Compound; Symmetry; Case; measured; Method; Remark; top zone-centre optical mode [cm-1]
W2MoS9; Cmmm; -; -; PET-OMAD-S (machine-learned potential); without LO-TO splitting; 453
tetragonal indium aluminum antimonide In₂AlSb₃; I4̄m2, no. 119; +1% (001) biaxial strain, out-of-plane dimension fixed; -; DFT-PBEsol; without LO-TO splitting; 297
tetragonal Ga₃AsSb₂; I4̄m2, no. 119; -; -; DFT-PBEsol; without LO-TO splitting; 238
monoclinic scandium indium nitride ScInN₂; Cm, no. 8; -; -; SevenNet-0 (machine-learned potential); without LO-TO splitting; 601
SiGe; P-6m2; -1.5% biaxial strain in the (10-10) plane; Si0.5Ge0.5 (diamond-type random alloy, Fd-3m): highest zone-centre phonon 490 cm⁻¹ (film, 300 K, Raman scattering); GFN1-xTB (tight binding); without LO-TO splitting; 401
rhombohedral ZnGeN₂; R3m, no. 160; under biaxial strain of -0.8% in the (0001) plane; unstrained ZnGeN2 (Pna21): highest zone-centre phonon 785.9 cm⁻¹ (single crystal, polarized micro-Raman); PW91; without LO-TO splitting; 741
orthorhombic sodium nickel oxide Na₂NiO₂; Immm, no. 71; +2% axial strain in the [100] direction; -; DFT-PBEsol; without LO-TO splitting; 590
tetragonal Sn₂GeSi; P4̄m2, no. 115; under biaxial strain of +0.5% in the (001) plane; -; PBE+D3(BJ); without LO-TO splitting; 324